crystal & space group & case & expt. & method & remark & calculated electronic band gap [eV] \\
\hline
AlGaN₂ & Pmn2₁, #31 & - & - & GLLB-SC & - & 4.66 \\
Ba₄O₆Pd & R3̄c, #167 & (101̄0) in-plane biaxial strain of +2.4% & - & PBEsol & - & 1.25 \\
BaCuGaP₂ & I4̄m2, #119 & - & - & r2SCAN+D3(BJ) & - & 0.00 \\
GeN₂OSi & Cm, #8 & - & - & HSE06 & - & 4.88 \\
HfSnSi2O8 & I-4m2 & - & - & HSE06@PBE & - & 4.41 \\
In₅N₈Y₃ & Cmm2, #35 & (001) in-plane biaxial strain of -2.4% & - & HSE06@PBE & - & 2.36 \\
GePb₄Sn & P3m1, #156 & at 1 GPa & - & PBE+D3(BJ) & - & 0.00 \\
GeS & - & sheet & - & PBEsol & doubtful: it relaxed to a cell whose proportions differ from the given one's by over 8% & 1.26 \\
BaCaO₆SbY & F4̄3m, #216 & - & - & r²SCAN & - & 4.18 \\
Ba₂BiO₆Sb & P4/mmm, #123 & +2.4% [001]/[110] shear strain & - & PBEsol & - & 0.00 \\
strontium hafnium oxide (SrHfO₃) & R3m, #160 & at 5 GPa & SrHfO3 (cubic perovskite, Pm-3m) at ambient pressure: band gap = 6.1 eV & GW (G0W0 from PBE) & - & 5.54 \\
WMoO6 & Pm & +3.6% biaxial strain in the (001) plane, other dimensions held & - & optB88-vdW & - & 1.71 \\
S₃Se₅Sn₄ & Cm, #8 & - & - & r2SCAN+D3(BJ)-ATM & - & 0.91 \\
GePbCSn & P-4m2 & - & - & PBEsol & - & 0.00 \\
Al₃As₅Ga₃N & Pmm2, #25 & under biaxial strain of +1.6% in the (001) plane, other dimensions fixed & - & HSE06@PBE & - & 1.07 \\
LiScCu2O4 & P4/mmm & - & - & HSE03 & - & 0.00 \\
F₄NaTl & R3̄m, #166 & - & - & HSE06@PBE & - & 4.67 \\
Hf₂MgO₆Zn & R3, #146 & - & - & GW (G0W0 from PBE) & - & 6.18 \\
O₈SiSn₃ & Pmmm, #47 & (010) in-plane biaxial strain of -1% & - & PBE & - & 1.03 \\
beta-nickel monoaluminide & - & +2% [110] uniaxial strain & unstrained NiAl (CsCl structure, Pm-3m): band gap = 0 eV (metallic, no gap) & r2SCAN+rVV10 & - & 0.00 \\
Cd₅Te₆Zn & P31m, #157 & under biaxial strain of +2% in the (0001) plane, other dimensions fixed & - & HSEsol & - & 1.33 \\
CoNi₂Pt₂Si₄ & P3m1, #156 & -1% [0001] uniaxial strain & - & LDA & - & 0.00 \\
Hf₂S₇SeSn₂ & Cm, #8 & +2% [001] uniaxial strain & - & HSE06 & - & 0.86 \\
cadmium hafnate (CdHfO₃) & Pm3̄m, #221 & - & - & r²SCAN & - & 0.00 \\
GeSb₂Se₄ & - & 2D slab & - & PBEsol & doubtful: so small a gap may close between the k-points & 0.05 \\
Cs3TaNb2O9 & P4mm & - & - & HSE06@PBE & - & 3.55 \\
MgN₄Si₂Zn & Pc, #7 & +5.4% [010]/[001] shear strain & - & HSE06@PBE & - & 4.74 \\
hafnium(IV) oxide (HfO₂) & P4₂/mnm, #136 & at the lattice parameters of TiO₂ & unstrained HfO2 (phase not stated): band gap = 5.5 eV (bulk) & HSE06 & - & 5.78 \\
yttrium oxyselenide (Y₂O₂Se) & P3̄m1, #164 & - & - & HSE06@PBE & - & 3.19 \\
Ge₅N₈Sn & Pm, #6 & (100) in-plane biaxial strain of -1% & - & HSE06 & - & 2.79 \\
CdSe₂Zn & P3m1, #156 & - & CdSe2Zn (alloy, F-43m): band gap = 2.1 eV (experimental value quoted from Adachi's 2009 compilation) & PBEsol & - & 0.63 \\
W2SeTe3 & P3m1 & - & - & r2SCAN+D3(BJ) & - & 0.82 \\